First-principles data

## TiPdCu2 (Pmmn)
PBEsol results
intrinsic resistivity at 300 K: 27.8 uOhm cm

## W2Mo (Cmmm)
r2SCAN results
intrinsic resistivity at 300 K: 6.1 uOhm cm

## BaCu (Cmcm), on the lattice of BaZn
PBEsol results
intrinsic resistivity at 300 K: 76.4 uOhm cm

## V3Cu2 (I4/mmm)
r2SCAN results
intrinsic resistivity at 300 K: 36.9 uOhm cm

## ordered MoAs0.5P0.5 (Pmn2_1)
r2SCAN results
intrinsic resistivity at 300 K: 52.5 uOhm cm

## CuPd2Al4 (Cmmm)
PBEsol results
intrinsic resistivity at 300 K: 10.3 uOhm cm

## RuRh2Pt (P4/mmm)
PBEsol results
intrinsic resistivity at 300 K: 7.5 uOhm cm

## Mg2YAg (F-43m)
PBEsol results
intrinsic resistivity at 300 K: 24.9 uOhm cm

## YNiAg (Cmcm)
PBEsol results
intrinsic resistivity at 300 K: 24.3 uOhm cm

## RuB2-type OsB2, at 1.5 GPa
r2SCAN results
intrinsic resistivity at 300 K: 25.4 uOhm cm
experimental value: OsB2 (orthorhombic, Pmmn) at ambient pressure: resistivity = 36 μΩ cm (ceramic, 300 K, four-probe ac resistivity)

## Nb4Ru3Mo2 (P-3m1)
PBEsol results
intrinsic resistivity at 300 K: 61.1 uOhm cm

## ordered Ba0.5Ca0.5Zn0.5Mg0.5 (F-43m)
r2SCAN results
remark: doubtful
intrinsic resistivity at 300 K: 74.4 uOhm cm